optB88-vdW predicts that CsTlNb2O7 (P4/mmm) (at 4 GPa) has a DOS within ~0.4 eV of EF of 0.260 states/eV per atom.
WC predicts that TaMoW₂N₄ (P3m1) has a DOS within ~0.2 eV of EF of 0.325 states/eV per atom.
GGA-PBEsol gives ordered Sn₀.₄Ge₀.₆ (Cm) a volume per atom of 27.3 Å^3/atom.
GFN1-xTB (tight binding) predicts that GeSi₂C₂ (R3m) (remark: doubtful: it relaxed to a cell whose proportions differ from the given one's by over 8%) has a theoretical Eg of 0.00 eV.
SevenNet-0 (machine-learned potential) gives AlTa₃C₂ (P6₃/mmc) ((101̄0) biaxial strain, ε = -0.75%) a volume per atom of 13.3 Å^3/atom. Experimentally, unstrained AlTa3C2 (P63/mmc) has a volume of 13.18 Å³/atom (293 K, diffraction).
GGA-PBEsol gives wurtzite aluminum monophosphide (P6₃mc) a lowest q = 0 optical phonon frequency ν_opt (minus sign if imaginary) of 98.70 cm^-1.
MACE-MPA-0 (machine-learned potential) gives SnHfSi₂O₈ (Pm) a bulk modulus K of 223 GPa.
MACE-MPA-0 (machine-learned potential) gives Pd8Ge3Si (P-6m2) a volume per atom of 15.2 Å^3/atom.
SevenNet-0 (machine-learned potential) gives ordered Mg₀.₂₅Zn₀.₇₅S₀.₅Se₀.₅ (P3m1) (+3% [11̄00] uniaxial strain) a volume per atom of 23.0 Å^3/atom.
DFT-LDA gives orthorhombic tridymite (silicon(IV) oxide) (C222₁) an E_form of -3.09 eV per atom. In experiments on SiO2 (phase not stated), the formation enthalpy is -910.9 kJ/mol (298.15 K, solid).
DFT-LDA gives CdCoSb₂S₂ (Pm) ((001) biaxial strain, ε = -1%) a volume per atom of 19.6 Å^3/atom.
r²SCAN predicts that ordered PbS₀.₅Se₀.₅ (R3̄m) has a volume per atom of 28.0 Å^3/atom.
PW91 predicts that Sn₃Zn₂HgP₆ (P4̄m2) has an E_form of -0.12 eV per atom.
GGA-PBE gives a sheet of GeSe (+2.25% biaxial strain in its plane) an electron affinity χ of 4.72 eV.
RPBE predicts that cubic barium zirconium oxide (Pm3̄m) has an effective mass of electrons of 0.53 m₀.
r²SCAN predicts that ordered Ge₀.₅Si₀.₅O₂ (P2₁) (remark: doubtful) has a direction-averaged hole mass mh (harmonic mean) of 2.801 m₀.
r²SCAN predicts that BiNaO₂ (P6₃/mmc) (remark: doubtful: it includes the strain energy of another functional's geometry) has a relative energy vs. the P4mm polymorph of 153.7 meV per atom.
DFT-LDA predicts that ordered CsTlBr₁.₅Cl₁.₅ (Fmm2) has an E_form of -1.47 eV per atom.
GGA-PBE gives Ti₂LaKO₆ (Amm2) (at 4 GPa) a volume per atom of 11.9 Å^3/atom.
DFT-LDA predicts that NiAs-type nickel bismuthide (P6₃/mmc) has a DOS within ~0.2 eV of EF of 0.636 states/eV per atom and an average Fermi velocity of 6.180 10⁵ m/s.
GGA-PBE gives germanium(IV) oxide (GeO₂) (Pccn) ((001) biaxial strain, ε = +4.5%) a theoretical lowest direct bandgap of 2.381 eV. Experimentally, unstrained GeO2 (rutile, P42/mnm) has a band gap of 4.68 eV.
GGA-PBE gives Ir2NiAg2Cu7 (Pmm2) a theoretical Eg of 0.00 eV.
GGA-PBE gives Ru11Co (Pmm2) a volume per atom of 13.5 Å^3/atom.
GGA-PBE gives Ti₃Si₃N₈ (P6̄) a volume per atom of 12.3 Å^3/atom.
SevenNet-0 (machine-learned potential) gives AlGaInN₃ (Cm) (+3% [100] uniaxial strain) an energy relative to the unstrained structure of 7.214 meV per atom and a uniaxial tensile stress (negative in compression) of 6.066 GPa.
DFT-LDA predicts that rock-salt NbC (Fm-3m) (on the lattice of NbN) has a DOS within ~0.2 eV of EF of 0.346 states/eV per atom.
r²SCAN predicts that Hf₂WSiO₈ (Pm) (at 4.5 GPa) has an a of 4.656 Å, a unit cell dimension b of 2.975 Å, a lattice parameter c of 9.339 Å, a crystallographic density Dx of 8.945 g/cm³, a mean nearest-neighbour (NN) spacing of 1.913 Å and a shortest W nearest-neighbour distance of 1.937 Å.
LAK gives SrPbO3 (I4/mcm) a volume per atom of 15.3 Å^3/atom. In the lab, SrPbO3 (Pnma) shows a volume of 14.54 Å³/atom (diffraction).
GGA-PBEsol predicts that hausmannite (manganomanganic oxide) ((100) biaxial strain, ε = +2%) (remark: not the ground state) has a volume per atom of 11.4 Å^3/atom. As measured, unstrained Mn3O4 (I41/amd) has a volume of 11.21 Å³/atom (diffraction).
PBE+U gives HfSnO₃ (Pm3̄m) a volume per atom of 14.2 Å^3/atom.
GGA-PBE predicts that a nanosheet of SnSSe (lattice parameters set to TiSSe values) (remark: doubtful) has an ionization energy of 5.22 eV.
HSE gives TaTbSrBaO₆ (F4̄3m) a net spin moment of 0.60 μB/atom.